Calculations on Sn on the Ga site (Sn_Ga) in rhombohedral Sc₄RuCu₂Ga [R3̄m] (1/4 substitution) with PBEsol yield a near-Fermi-level density of states (DOS, window half-width ≈ 0.4 eV) of 0.611 states/eV per atom.

Calculations on the tetragonal CaNi₄Si₂ (001) surface [P4₂/mnm] (7.2 Å thick film) with PBEsol yield a near-Fermi-level density of states (DOS, window half-width ≈ 0.2 eV) of 0.613 states/eV per atom.

Calculations on monoclinic Sn₃GeS₄Se₄ [P2/m] with r2SCAN+D3(BJ) yield an a-axis lattice constant of 6.126 Å, a lattice parameter b of 3.685 Å and a cell parameter along the c axis of 12.74 Å.

Calculations on the monoclinic Mg₂B (100) surface [C2/m] (10.8 Å thick film) with HSE12s yield a work function φ of 3.49 eV.

With PBEsol, we obtain for Sc on the Hf site (Sc_Hf) in orthorhombic Hf₂Ti₂Al₃ [Cmmm] (1/8 substitution) a substitution energy of 0.25 eV.

Calculations on Ag on the Ru site (Ag_Ru) (14-fold site) in orthorhombic Ru₆GeSi₅ [Pmmm] (1/12 substitution) with PBEsol yield a substitution energy of 3.28 eV.

With r2SCAN, we obtain for P on the Se site (P_Se) in orthorhombic BaLaCuS₂Se [Cmcm] (1/6 substitution) a substitution energy of 2.14 eV.

With HSE06, we obtain for Zr2InN [Cmcm] (remark: doubtful: it includes the strain energy of another functional's geometry) a formation energy per atom of -1.10 eV/atom.

Calculations on the tetragonal YBiSe (100) surface [P4/nmm] (10.6 Å thick film) with TASK yield a computed bandgap of 0.00 eV.

Calculations on the monoclinic LiLa₂NbO₆ (010) surface [P2₁/c] (11.5 Å thick film) with HISS (remark: doubtful: it includes the strain energy of another functional's geometry) yield a surface energy of 1.10 J/m2.

Calculations on ZnHg7Se2Te4S2 [P1] with SevenNet-l3i5+D3(BJ) (machine-learned potential) yield a formation energy per atom of -0.18 eV/atom.

Calculations on monoclinic Sr₃V₂AsO₇ [Cm] (large pair separation) with PBEsol (remark: doubtful: the reference from which the result counts may be unsound) yield a pairwise interaction energy ΔE_int (positive = repulsive) of -0.292 eV.

With vdW-DF-C09, we obtain for MgMoF6 [C2/m] (remark: without LO-TO splitting) a top zone-centre optical mode of 623 cm⁻¹.

With HSE06, we obtain for a neutral Cu-on-P antisite (Cu_P) in hexagonal YCuP [P6₃/mmc] (24-atom supercell, referenced to the pure elements) (remark: doubtful: it includes the strain energy of another functional's geometry) an E_form of 3.69 eV.

Calculations on the rhombohedral Pt₃Te₈ (0001) surface [R3̄] (10.8 Å thick film) with HSE06 yield a work function φ of 4.80 eV.

Calculations on Ru substituting for Zr in ZrSe3 [P21/m] (1 in 8) with rev-vdW-DF2 yield a computed largest gap near EF of 0.391 eV and a computed electronic gap between occupied and empty levels of 0.391 eV. Experimentally, undoped ZrSe3 (ZrSe3 type, P21/m) has an optical gap of 1.25 eV.

With r2SCAN+rVV10, we obtain for SnGeS2Se2 [P21/m] a mean atomic volume of 23.0 Å^3/atom.

With PBEsol, we obtain for Fe on the Mo site (Fe_Mo) in hexagonal Mo₂Ga₂C [P6₃/mmc] (1/16 substitution) a near-Fermi-level density of states (DOS, window half-width ≈ 0.4 eV) of 0.432 states/eV per atom, a spin polarization ratio near the Fermi energy of -0.71 %, a total magnetic moment per cell of 1.577 Bohr magnetons and a max. atomic spin moment ms of 1.589 Bohr magnetons.

With r2SCAN, we obtain for Mg on the In site (Mg_In) in tetragonal Zr₂AgIn [I4/mmm] (1/8 substitution) a near-Fermi-level density of states (DOS, window half-width ≈ 0.4 eV) of 0.925 states/eV per atom.

Calculations on a neutral Ag-on-Y antisite in YAg5 [F-43m] (24-atom cell) with HISS yield a near-Fermi-level density of states (DOS, window half-width ≈ 0.4 eV) of 0.369 states/eV per atom.

With HSE06, we obtain for a neutral Al vacancy (V_Al) (site 4 of 4) in trigonal In₂Al₄P₅Sb [P3m1] (36-atom supercell, referenced to the pure elements) (remark: doubtful: it includes the strain energy of another functional's geometry) an E_form of 5.12 eV.

Calculations on rhombohedral Lu₄Sn₃GeO₁₄ [R3̄m] with r2SCAN yield a strong-absorption edge at α = 10 × 10⁴ cm⁻¹ of 5.206 eV, a reflectivity at 589 nm of 11.70 %, a n at 589 nm of 2.040, an extinction coefficient κ (λ = 589 nm) of 0.000, a n at 193 nm of 2.495 and an extinction coefficient κ (λ = 193 nm) of 0.344.

With HSEsol, we obtain for the monoclinic MgBi₂O₄ (010) surface [C2/m] (5.0 Å thick film) a conduction band minimum below the vacuum level of 3.20 eV.

Calculations on a neutral Te-on-Hg antisite (Te_Hg) (4-fold site) in monoclinic Hg₂TeBr₃ [P2₁/c] (calculated in a cell of 24 atoms) with LDA yield a computed largest gap near EF of 0.902 eV and a computed electronic gap between occupied and empty levels of 0.902 eV. When undoped Hg2TeBr3 (P21/c) is measured, the band gap is 2.03 eV (optical absorption edge).